DFT results

DFT (LDA) predicts that the (11-20) face of LuAuGe in No. 186 (slab thickness = 4.3 Å) has a vacuum work function of 4.50 eV.
WC gives a (11-20) thin film of ordered Sc0.5Al0.5N (approximately 9 Å thick, {110} in cubic notation, with indium replacing the outermost aluminum) a theoretical lowest direct bandgap of 0.605 eV.
DFT (PBEsol) predicts that a neutral Mg vacancy (site 3 of 7) in Mg14ZnAl in Amm2 (32-atom cell) has a density of electronic states g(E) within roughly 0.4 eV on either side of the Fermi level of 0.412 states/eV per atom.
DFT (LDA) gives a neutral S monovacancy in a sheet of WS2 (36-atom host supercell) a CBM depth below vacuum of 4.67 eV.
DFT (PBEsol) predicts that the (101) face of tetragonal TiH2 (slab thickness = 10.1 Å) has a vacuum work function of 4.24 eV.
DFT (r2SCAN) predicts that In on the Ga site in alpha2-Ti3Ga (site fraction 1/6) has a unit cell dimension a of 5.724 Å, a c-axis lattice parameter of 4.646 Å, a ⟨dNN⟩ (dopant site, 12-fold coordination) of 2.894 Å and a ΔV_atom/V_atom of 1.935 %.
PET-OMAD-S (machine-learned potential) gives a neutral Si monovacancy (next to 1 C) in Si7C in No. 215 (Si-rich limit, 32-atom supercell) an energy of formation of 2.20 eV.
HSE06@PBE predicts that the (110) surface of CsI in Fm-3m (5.4 Å film) has a theoretical lowest direct bandgap of 4.706 eV. Measurements on bulk CsI (B2 (CsCl-type), Pm-3m) find a band gap of 6.3 eV.
DFT (PBEsol) gives KNaBiNbO6 in No. 216 an average volume per atom of 13.2 Å^3/atom.
DFT (PBE) predicts that the (110) face of zinc-blende InP in No. 216 (slab thickness = 8.3 Å) has a CBM depth below vacuum of 4.02 eV. In experiments on the (110) surface of InP (F-43m), the electron affinity is 4.4 eV ((110) face, derived from the photoelectric threshold).
DFT (LDA) gives the (100) face of ordered Hg0.5Zn0.5F2 in No. 65 (slab thickness = 10.5 Å) a mean distance to the closest neighbouring atom of 2.047 Å, an extent of the slab's atomic coordinates along the surface normal of 9.387 Å and a shortest interatomic distance of 1.934 Å.
DFT (LDA) predicts that Li on the Fe site in a sheet of FeS (x_Li = 25%) has a separation of the outermost nuclei along the surface normal of 2.459 Å, a ⟨dNN⟩ (dopant site, 4-fold coordination) of 2.236 Å and a relative change in area per atom of 2.094 %.
hybrid DFT (HSE06) predicts that neutral antisite Mg on the Mn sublattice in MgMnF4 in No. 65 (24-atom host supercell) has a theoretical maximum bandgap in the neighbourhood of the Fermi energy of 5.238 eV, a theoretical highest occupied to lowest unoccupied eigenvalue gap of 5.238 eV, a net spin magnetic moment per cell of 15 Bohr magnetons and a largest atomic spin magnetic moment of 4.661 Bohr magnetons.
DFT (PBEsol) predicts that the (11-20) face of InAlCO in No. 156 (slab thickness = 6.8 Å) has a surface energy σ of 1.18 J m-2.
DFT (LDA) predicts that Cu on the Cd site (site 3 of 4) in Cd6Se5Te in No. 146 (site fraction 1/12) has a unit cell dimension a of 7.389 Å, a c-axis lattice parameter of 20.92 Å, a ⟨dNN⟩ (dopant site, 4-fold coordination) of 2.414 Å and a ΔV_atom/V_atom of -2.841 %.
HSE06+D3(BJ) predicts that Pb on the In site in In2AlP2Sb in No. 119 (site fraction 1/10) (remark: doubtful) has a theoretical maximum bandgap in the neighbourhood of the Fermi energy of 0.341 eV and a net spin magnetic moment per cell of 1 Bohr magnetons.
DFT (PBE) gives normal spinel Zn2SnO4 a shear modulus (VRH average) of 46.92 GPa, a VRH-averaged elastic modulus E of 127.4 GPa, an elastic tensor component C11 of 181.8 GPa, an elastic tensor component C12 of 133.6 GPa, an elastic tensor component C44 of 73.09 GPa and a Poisson's ratio (Voigt–Reuss–Hill average) of 0.358.
WC gives substitutional Ta in Nb in No. 229 (site fraction 1/32) a density of electronic states g(E) within roughly 0.4 eV on either side of the Fermi level of 1.387 states/eV per atom.
DFT (PBEsol) predicts that a neutral P monovacancy (next to 3 Mo and 3 Ta) in TaWMoP3 in No. 156 (24-atom cell, μi = μi(pure element)) (remark: doubtful) has an energy of formation of 3.72 eV.
r2SCAN+rVV10 predicts that an ultrathin sheet of TiMoS4 in No. 8 (2 layers thick) has a density of electronic states g(E) within roughly 0.2 eV on either side of the Fermi level of 0.492 states/eV per atom.
DFT (LDA) gives beta-GaSe (remark: doubtful: it includes the strain energy of another functional's geometry) a ΔEf of -0.53 eV per atom. Experiment gives GaSe (phase not stated) a formation enthalpy of -158.99 kJ/mol (298 K).
DFT (r2SCAN) predicts that the (10-10) face of Ta2NbN3 in No. 190 (slab thickness = 4.5 Å) (remark: doubtful: it includes the strain energy of another functional's geometry) has a surface energy σ of 3.50 J m-2.
DFT (PBE) predicts that the (11-20) surface of ZnSiN2 in R-3m (7.1 Å film) has a CBM depth below vacuum of 4.29 eV.
revPBE gives the (110) face of α-CsCl in No. 221 (slab thickness = 8.6 Å) an ionization potential (IP) of 5.28 eV. In experiments on CsCl (Pm-3m), the ionisation energy is 7.71 eV (photoelectric threshold).